crystal	symmetry	case	theory	volume [Å³ per atom]	observed
rhombohedral HgIn	R-3m, rhombohedral	-	r2SCAN+rVV10	24.9	volume = 24.12 Å³/atom (diffraction)
cubic Al32N	P-43m, cubic	spin-restricted	r²SCAN	15.7	-
orthorhombic Ba3Ag4Sn4	Immm, orthorhombic	-	r2SCAN+rVV10	29.5	-
orthorhombic Co8Si31B	Pmm2, orthorhombic	spin-restricted	r²SCAN	13.7	-
orthorhombic Ir2ZrSi	Cmcm, orthorhombic	-	r²SCAN	15.5	-
trigonal Pd25Ge9	P-3, trigonal	-	r²SCAN	14.9	-
orthorhombic Nb3Ni3Ga2	Cmcm, orthorhombic	-	r²SCAN	14.5	-
SmAsO4	I41/a	-	r²SCAN	12.3	-
Zr36Ge17BiN18	P-6m2	-	r²SCAN	16.0	-
ThBC	P4122	-	r²SCAN	15.2	-
monoclinic YSbO4	P21/c, monoclinic	spin-restricted	r²SCAN	12.5	-
rhombohedral Hg3VO2F6	R-3m, rhombohedral	-	r2SCAN+rVV10	14.0	-